Crystal	Space group	System	lab value	Theory	Remark	net spin moment [Bohr magnetons per atom]
V₂Cr₂Al₅	Immm	+1% isotropic strain within the (001) plane	-	rVV10	-	0.20
YCo5	P6/mmm	+2% uniaxial strain along [11-20]	unstrained YCo5 (P6/mmm): saturation moment per atom = 1.367 μB	r2SCAN+rVV10	doubtful: the cells may be in different spin or electronic states, so their differences needn't come from the stated change	1.30
MnTe₂	R-3m	-2.4% isotropic strain within the (0001) plane	-	rMS-RPBEl	-	1.02
IrCo6	R-3m	-	-	DFT (r2SCAN)	-	1.71
Ti3VCrN5	R3m	-1% biaxial strain in the (0001) plane	-	DFT (r2SCAN)	-	0.35
VTl₂F₄	I4/mmm	-1% isotropic strain within the (110) plane	-	DFT (r2SCAN)	-	0.43
Hf₂FeIr₃	Cmmm	-	-	DFT (r2SCAN)	-	0.49
MoNb₅Co₄Ni₂	Imm2	-	-	DFT (r2SCAN)	-	0.43
MnFeCo₂Pb₂	Pmc2₁	-	-	DFT (LDA)	-	1.28
MnRuZn₄	Immm	-	-	HSE12	not the ground state	0.74
LuCo	R-3m	-	-	MS-PBEl	-	0.52
GdCoPbSi₂	C2	-	-	DFT (r2SCAN)	-	1.39
VRuFe2	P4/mmm	-	-	revTPSS	doubtful	0.66
Ca₃Fe₂O₅Cl₂	I4/mmm	-	-	r2SCAN-L	-	0.68
MgVO₃	Cmcm	+0.8% isotropic strain within the (100) plane	-	CAM-B3LYP	-	0.20
MnFe₂Pd₂Ni₇	Pmm2	-1.5% isotropic strain within the (001) plane	-	DFT-PBEsol	-	1.17
Mn₂GeCl₆	C2/m	at the lattice parameters of Mn₂GeBr₆	-	MVS	-	1.11
Ce₂O₂S	P-3m1	+3% isotropic strain within the (0001) plane	-	DFT-PBEsol	doubtful: the smearing may have much effect on the result	0.40
SrCaIrGaO6	Cm	-1% uniaxial strain along [001]	-	DFT-PBEsol	-	0.17
Sr₃Ru₂O₇	I4/mmm	-	-	hybrid DFT (HSE06)	-	0.33
Co₂PtNi	Amm2	-	-	DFT-PBEsol	-	1.20
Fe₇InN₂	Fm-3m	+0.75% isotropic strain within the (001) plane	-	hybrid DFT (HSE06)	doubtful	1.85
Mn₂Pd₃	I4/mmm	spiral order, spins rotating in 120° steps	-	DFT-PBEsol	-	0.00
L12 Fe3Ga	Pm-3m	-1.5% uniaxial strain along [111]	-	PBEsol+SOC	-	1.70
TiFe₆Ge₄Si₂	P6/mmm	under uniaxial strain of +1.5% in the [1-100] direction	-	HSEsol	-	0.01
MgCrF5	C2/c	spins up-down-up-down	-	hybrid DFT (HSE06)	-	0.00
Co₃N	P6₃22	-1.5% isotropic strain within the (11-20) plane	-	DFT-PBEsol	doubtful	0.60
NiCu3O6	Cmmm	-	-	MS0	-	0.43
PbCuTiH₆	F-43m	-	-	AM05	-	0.06
Fe₅CoPt₄	Cmmm	-	-	mBEEF	-	1.83
TaMnIr6	P4/mmm	spins 120° spiral	-	DFT (LDA)	-	0.00
FeS₂I	C2/m	+1.5% isotropic strain within the (001) plane	-	DFT (r2SCAN)	-	0.00